DFT results

GeBi4Te7 (space group P-3m1) | rev-vdW-DF2 | density 7.492 g/cm³ | mean distance to the nearest neighbour 3.081 Å | lattice constant a 4.389 Å | lattice constant c 23.94 Å | mean distance from the Bi site to its 6 nearest neighbours 3.174 Å; vs measured: density = 7.638 g/cm³ (trigonal, from X-ray cell), a = 4.36, c = 23.92 Å (powder XRD)
trigonal MoTi2N3 (space group P-3m1) | WC | density of states within about 0.2 eV of the Fermi level 0.506 states/eV per atom